Calculated properties

rhombohedral Nb₂AuC (R-3m)
functional: DFT (r2SCAN)
energy of formation: -0.5 eV per atom

rhombohedral Pb₃ZnS₃Te (R3m)
functional: DFT (r2SCAN)
energy of formation: -0.6 eV per atom

PbLu2O4 (Cmcm)
functional: r2SCAN+rVV10
energy of formation: -3.1 eV per atom

tetragonal TaNb₆VSe₄ (I4mm)
functional: optB88-vdW
remark: doubtful: it includes the strain energy of another functional's geometry
energy of formation: -0.5 eV per atom

rhombohedral Tl₃AsSe₃ (thallium arsenic selenide) (R3m)
functional: DFT-LDA
remark: doubtful: it includes the strain energy of another functional's geometry
energy of formation: -0.2 eV per atom

AuSn (Cmcm)
functional: AM05
remark: doubtful: it includes the strain energy of another functional's geometry
energy of formation: -0.2 eV per atom
expt.: AuSn (P63/mmc): formation enthalpy = -30.5 kJ/mol, or -0.158 eV per atom (at 273 K, by metal solution calorimetry)

cubic ZrAgCu₄ (F-43m)
functional: DFT (PBEsol)
energy of formation: -0.2 eV per atom

W7Ir (C2/m)
functional: r2SCAN+SOC
energy of formation: 0.1 eV per atom

monoclinic Na₂SrI₄ (C2/m)
functional: DFT (PBEsol)
energy of formation: -1.6 eV per atom

In2Ga2PAs3 (P3m1)
functional: SOGGA
energy of formation: -0.2 eV per atom

tetragonal Mg₂Mn₂SeTe₃ (P-4m2)
functional: r2SCAN+rVV10
remark: not the ground state
energy of formation: -0.9 eV per atom

rhombohedral Ir₂CoAl₄ (R-3m)
functional: MACE-MPA-0 (machine-learned potential)
energy of formation: -0.8 eV per atom

orthorhombic La₂Zn₃Ge (Pmm2)
functional: PET-MAD-S 1.6 (machine-learned potential)
energy of formation: -0.6 eV per atom

monoclinic CsKCd₂SPo₂ (Cm)
functional: DFT-LDA
energy of formation: -0.7 eV per atom

Ti2TaAlC2 (P63mc)
functional: rev-vdW-DF2
energy of formation: -0.8 eV per atom

ZrCuGa (F-43m)
functional: PET-OMat-S (machine-learned potential)
energy of formation: -0.4 eV per atom

monoclinic NaInSTe (Cc)
functional: DFT (PBEsol)
energy of formation: -0.7 eV per atom

MgGa2S3Se (P1)
functional: hybrid DFT (HSE06)
energy of formation: -1.0 eV per atom

orthorhombic Cd₂Zn₂SSe₃ (Amm2)
functional: DFT (r2SCAN)
energy of formation: -0.8 eV per atom

tetragonal RbNaSe (P4/nmm)
functional: AM05
energy of formation: -1.2 eV per atom

hexagonal Ti₂Cu₃Ag (P-6m2)
functional: RPA@r2SCAN
energy of formation: 0.0 eV per atom

tetragonal CdHgZn₂Te₄ (P-4m2)
functional: PBEsol+D3
energy of formation: -0.2 eV per atom

monoclinic Ca₂Os₂Ge₂C (C2/m)
functional: PET-OMat-S (machine-learned potential)
energy of formation: -0.4 eV per atom

infinite-layer SrCuO2 (P4/mmm)
functional: DFT (PBEsol)
energy of formation: -1.8 eV per atom

tetragonal ZrCo₂Si₂ (I4/mmm)
functional: hybrid DFT (HSE06)
remark: doubtful: it includes the strain energy of another functional's geometry
energy of formation: -0.7 eV per atom

orthorhombic Sr₂AgAuCo₂Si₄ (C222)
functional: rev-vdW-DF2
remark: doubtful: it includes the strain energy of another functional's geometry
energy of formation: -0.3 eV per atom

cubic ScMoV₄ (F-43m)
functional: WC
energy of formation: 0.1 eV per atom

cubic Zr₂MoCu (Fm-3m)
functional: hybrid DFT (HSE06)
energy of formation: 0.0 eV per atom

orthorhombic Sr₂BeP₂ (Cmc2₁)
functional: DFT (r2SCAN)
energy of formation: -1.1 eV per atom

hexagonal Ag₃B (P6₃22)
functional: OFR2
energy of formation: 0.5 eV per atom

orthorhombic AgCuAl (Ama2)
functional: DFT (r2SCAN)
energy of formation: -0.1 eV per atom

CdHg3Zn4S8 (P3m1)
functional: DFT (r2SCAN)
energy of formation: -0.6 eV per atom